With MACE-MPA-0 (machine-learned potential), we obtain for monoclinic SnZn₆S₃Se₄ (space group Cm, No. 8) a volume of 28.1 Å³/atom. Calculations on tetragonal cobalt distannide (space group I4/mcm, No. 140) with DFT-r2SCAN yield a volume of 18.0 Å³/atom. When CoSn2 (I4/mcm) is measured, the volume is 18.42 Å³/atom (diffraction). Calculations on orthorhombic GaPt₈Ge₂ (space group Immm, No. 71) with DFT-PBEsol yield a volume of 15.2 Å³/atom. Calculations on triclinic C₆H₄ClNO₂ (space group P1, No. 1) with r2SCAN+D3(BJ) yield a volume of 10.8 Å³/atom. When it is measured, the volume is 11.08 Å³/atom (90 K, diffraction). With CHGNet 0.3.0 (machine-learned potential), we obtain for tetragonal InNi₄La₂Si₃ (space group P4̄m2, No. 115) (-3% strain applied along the [100] axis) a volume of 17.1 Å³/atom. With BEEF-vdW, we obtain for trigonal AlCs₂F₆ (space group P3̄m1, No. 164) (P = 15 GPa) a volume of 14.0 Å³/atom. With DFT-PBEsol, we obtain for cubic ScBa₃O (space group Pm3̄m, No. 221) a volume of 32.7 Å³/atom. With DFT-PBEsol, we obtain for cubic VCsN₂ (space group Fd3̄m, No. 227) (-0.5% strain applied along the [110] axis) a volume of 17.8 Å³/atom. With rev-vdW-DF2, we obtain for WMo3S2Te6 (space group Imm2) (+1.5% biaxial strain in the (010) plane) a volume of 24.3 Å³/atom. With r2SCAN+D3(BJ), we obtain for monoclinic PtZrS₄ (space group P2/m, No. 10) ((100) plane strained biaxially by +2%) a volume of 21.0 Å³/atom. Calculations on hexagonal MnMg₆As₂ (space group P6̄2m, No. 189) (-1.5% strain applied along the [0001] axis) with TM yield a volume of 19.4 Å³/atom. Calculations on orthorhombic sulfuric anhydride (space group Ama2, No. 40) with MACE-MPA-0+D3(BJ) (machine-learned potential) yield a volume of 13.6 Å³/atom. Experimentally, SO3 (Pna21) has a volume of 14.34 Å³/atom (diffraction). With PET-OMat-S (machine-learned potential), we obtain for orthorhombic Ga₆Ni₅Mn (space group Immm, No. 71) ((001) plane strained biaxially by -2%) (remark: not the ground state) a volume of 12.2 Å³/atom. With BLYP, we obtain for tetragonal Pb₄RhIr (space group P4/mmm, No. 123) a volume of 27.0 Å³/atom. With r2SCAN+rVV10, we obtain for Al2B3N3Sb2 (space group R3m) a volume of 12.7 Å³/atom. Calculations on PdCo2Ge2 (space group P4/mbm) with DFT-r2SCAN yield a volume of 12.7 Å³/atom. Calculations on orthorhombic Ni₄Rh₃PdAs₂P₂ (space group Pmm2, No. 25) with SevenNet-l3i5 (machine-learned potential) yield a volume of 13.0 Å³/atom. Calculations on C26H20N2O4Se4 (space group C2/c) with rVV10 yield a volume of 11.1 Å³/atom. Calculations on orthorhombic Al₅Ru₃Co₃Ge (space group Cmm2, No. 35) with DFT-r2SCAN yield a volume of 12.4 Å³/atom. Calculations on monoclinic WTeO₆ (space group P2/m, No. 10) with PET-OMat-S (machine-learned potential) yield a volume of 15.3 Å³/atom. With MACE-MPA-0 (machine-learned potential), we obtain for rhombohedral Sn₈Si₇C (space group R3m, No. 160) (P = 1 GPa) a volume of 25.6 Å³/atom. With DFT-PBE, we obtain for hexagonal Mn₂Zr₃SiSn₃ (space group P6₃/mcm, No. 193) a volume of 19.8 Å³/atom. With PET-MAD-S 1.6 (machine-learned potential), we obtain for orthorhombic AuCu₅Co₄Hf₆ (space group Amm2, No. 38) a volume of 15.4 Å³/atom. With DFT-PBEsol, we obtain for trigonal Co₅Si (space group P3̄m1, No. 164) a volume of 10.4 Å³/atom. With DFT-PBEsol, we obtain for Ti4CoCu (space group P4/mmm) (+1% biaxial strain in the (110) plane) a volume of 14.4 Å³/atom. Calculations on trigonal CuAgBr₆ (space group P312, No. 149) with DFT (LDA) (remark: doubtful: it relaxed to a cell whose proportions differ from the given one's by over 8%) yield a volume of 23.4 Å³/atom. With DFT-HSE06, we obtain for rhombohedral SnIn₂Au₂Sb (space group R3m, No. 160) a volume of 24.8 Å³/atom. Calculations on trigonal InPbCsCl₆ (space group P312, No. 149) ((0001) plane strained biaxially by -1.5%) with DFT-r2SCAN yield a volume of 36.9 Å³/atom. With DFT-PBEsol, we obtain for monoclinic NiAlNa₂O₄ (space group P2/m, No. 10) (remark: not the ground state) a volume of 9.6 Å³/atom. With MACE-MPA-0 (machine-learned potential), we obtain for monoclinic BiSnSc₄Te₂ (space group P2/m, No. 10) a volume of 26.2 Å³/atom. With DFT-r2SCAN, we obtain for orthorhombic InGaPAs (space group Pmm2, No. 25) a volume of 24.2 Å³/atom. With DFT-r2SCAN, we obtain for monoclinic ZnN₆ (space group C2, No. 5) ((001) plane strained biaxially by -3%) a volume of 13.4 Å³/atom.